DFT-HSE06 predicts that scandium digermanide (space group #63) (-1.6% (001) biaxial strain) has a DOS within ~0.2 eV of EF of 0.294 states/eV per atom, an energy difference ΔE with respect to the unstrained lattice of 5.159 meV/atom and an average in-plane normal stress (+ tensile, − compressive) of -3.040 GPa. HSE12s gives CeIrAl4Ga2 (space group P4/mmm) (on the lattice of CeIrAl4Si2) a computed bandgap energy of 0.00 eV. N12 predicts that HfZrS2Se2 (space group Pm) (remark: doubtful: it includes the strain energy of another functional's geometry) has an energy per atom referenced to the Cm atomic arrangement of -0.024 meV/atom. GLLB-SC predicts that BaSn₂Te₃ (space group #164) (under uniaxial strain of -1.2% in the [0001] direction) has a computed direct band gap of 1.123 eV. DFT (LDA) gives VMoS3Se (space group P3m1) a computed bandgap energy of 0.00 eV. vdW-DF3-opt1 predicts that BaPbI (space group #166) has a cell volume per atom of 42.5 Å3/atom. MACE-MPA-0 (machine-learned potential) predicts that Ce2Rh3Al (space group R-3m) has a cell volume per atom of 18.3 Å3/atom. TM gives NiCu₂Mn₂O₆ (space group #146) a highest spin moment of any atom of 2.735 μB. DFT-HSE06 gives In₂Al₅P₅Sb₂ (space group #160) (under uniaxial strain of -1.5% in the [11-20] direction) a lattice parameter a of 4.091 Å, a unit cell dimension c of 70.61 Å, a calculated density of 3.751 g/cm3, an average nearest-neighbor distance ⟨dNN⟩ of 2.455 Å, a minimum first-shell distance around P of 2.353 Å and a longest P bond length in the first coordination shell of 2.562 Å. r²SCAN+rVV10+SOC predicts that CdPbAs₂ (space group #122) has a heat of formation of -0.01 eV/atom. PET-OMAD-S (machine-learned potential) predicts that Nb₃WTi₂C₆ (space group #164) has a stiffness matrix element C44 of 176.3 GPa, a ν_VRH of 0.273, a polycrystalline longitudinal elastic wave velocity vl of 7.469 km/s, a polycrystalline shear wave velocity of 4.173 km/s and a θD^el of 631.1 K. TM gives HfMn₃Ga₈ (space group #156) a net spin moment of 0.88 Bohr magnetons per atom. DFT-r2SCAN predicts that Pd6Se (space group R-3m) has a DOS within ~0.2 eV of EF of 0.790 states/eV per atom. DFT-PBEsol gives NaGaCr₂O₈ (space group #12) (+3.6% biaxial strain parallel to (100), zero out-of-plane strain) a computed bandgap energy of 2.10 eV. PBEsol+SOC predicts that FeCo4Si2 (space group R-3m) has a net spin moment of 0.62 Bohr magnetons per atom. DFT-r2SCAN predicts that YZnAl (space group #194) (-1.2% (0001) biaxial strain) has a lattice parameter a of 4.372 Å, a unit cell dimension c of 7.398 Å, a calculated density of 4.915 g/cm3, an average nearest-neighbor distance ⟨dNN⟩ of 2.726 Å, a minimum first-shell distance around Al of 2.524 Å and a longest Al bond length in the first coordination shell of 2.524 Å. DFT-r2SCAN predicts that Mo₄HfSiN₂ (space group #187) has a stiffness matrix element C33 of 359.1 GPa, a stiffness matrix element C44 of 21.76 GPa, a ν_VRH of 0.441, a polycrystalline longitudinal elastic wave velocity vl of 5.035 km/s, a polycrystalline shear wave velocity of 1.636 km/s and a θD^el of 231.8 K. HSE06+D3 predicts that C₂H₆N₁₀S₂ (space group #2) (-1% (001) biaxial strain) has a computed bandgap energy of 3.43 eV. DFT-r2SCAN predicts that MgB4 (space group Pnma) (+3.6% biaxial strain in the (001) plane, other dimensions held) (remark: doubtful: the gap is so narrow that the bands may be inverted) has a direction-averaged hole mass mh (harmonic mean) of 0.159 m_e. r²SCAN+D4 gives Au₂InBi₃ (space group #123) (remark: doubtful) a DOS within ~0.2 eV of EF of 0.427 states/eV per atom. GAM gives Ba2CuNi3P8 (space group P-4m2) (-3.6% uniaxial strain along [110]) a DOS within ~0.4 eV of EF of 0.324 states/eV per atom, an energy difference ΔE with respect to the unstrained lattice of 8.331 meV/atom and a uniaxial stress (tension positive) of -4.105 GPa. BLYP predicts that CrCu₂ (space group #139) has a DOS within ~0.4 eV of EF of 0.581 states/eV per atom and a highest spin moment of any atom of 3.228 μB. PET-OMat-S (machine-learned potential) gives CaAg2AlSe4 (space group I222) a bulk modulus B of 45 GPa. DD-r²SCANH gives NaGaW₂O₈ (space group #164) a computed direct band gap of 7.895 eV and a median photon energy of the optical transitions of 11.81 eV. MS0 gives V₄GaGe (space group #123) a computed bandgap energy of 0.00 eV. DFT-r2SCAN predicts that BaHfSb₂O₈ (space group #164) has a bulk modulus B of 64 GPa. DFT-r2SCAN gives SrCaSn₄O₁₀ (space group #1) (remark: doubtful) a direction-averaged hole mass mh (harmonic mean) of 2.382 m_e. DFT-r2SCAN predicts that Zr4FeN2 (space group Cmcm) (spins alternating (001) planes) has a DOS within ~0.4 eV of EF of 0.482 states/eV per atom. DFT (LDA) predicts that HgSbAs (space group #156) has a stiffness matrix element C13 of 67.72 GPa, a stiffness matrix element C33 of 101.9 GPa, a stiffness matrix element C44 of 36.59 GPa, a ν_VRH of 0.344, a polycrystalline longitudinal elastic wave velocity vl of 3.448 km/s and a polycrystalline shear wave velocity of 1.679 km/s. SevenNet-l3i5+D3(BJ) (machine-learned potential) predicts that YGeNO2 (space group Imma) has a cell volume per atom of 10.9 Å3/atom. DFT-PBEsol predicts that barium magnesium tungstate (space group #139) has a cell volume per atom of 13.2 Å3/atom. Experimentally, Ba2MgWO6 (Fm-3m) has a volume of 13.35 Å³/atom (diffraction). DFT (LDA) predicts that GeBi₂Sb₂Te₇ (space group #164) (under uniaxial strain of -1.5% in the [11-20] direction) has an energy difference ΔE with respect to the unstrained lattice of 1.363 meV/atom and a uniaxial stress (tension positive) of -0.948 GPa.